Calculated properties

Crystal & Space group & Case & Functional & Average volume per atom [A^3/atom] & experimental value \\
\hline
ordered Sn₀.₅Si₀.₅O₂ & I4₁md & -1.2% equibiaxial strain in (001) & MACE-MPA-0 (machine-learned potential) & 10 & - \\
Ge3 S2 Se2 Sn1 & Pm & +1.6% equibiaxial strain in (001) & rev-vdW-DF2 & 24 & - \\
Al1 B3 N4 & P-4m2 & +3% equibiaxial strain in (110) & SCAN & 7 & - \\
Ga4TeSeS2 & P3m1 & - & PBE+D3(BJ) & 24 & - \\
stishovite (SiO₂) & - & at a pressure of 2.5 GPa & SevenNet-l3i5 (machine-learned potential) & 8 & SiO2 (P42/mnm) at ambient pressure: volume 7.77 Å³/atom (300 K, diffraction) \\
PtZnAl4 & I422 & +1.6% uniaxial strain along [001] & LDA & 16 & - \\
Al4 N1 P3 & R3m & - & GFN1-xTB (tight binding) & 19 & - \\
tetragonal perovskite SrRuO₃ & I4/mcm & - & r2SCAN & 12 & SrRuO3 (Pnma): volume 12.08 Å³/atom (diffraction) \\
cubic VFeSb & - & - & PBE & 16 & - \\
S2 Se2 Sn1 Ti1 & P3m1 & - & PET-OMat-S+D3(BJ) (machine-learned potential) & 22 & - \\
S2 Se1 Sn4 Te1 & Pm & - & rev-vdW-DF2 & 28 & - \\
Ba2 Fe1 O6 Ta1 & P4/mmm & FM ordering & PBE & 14 & - \\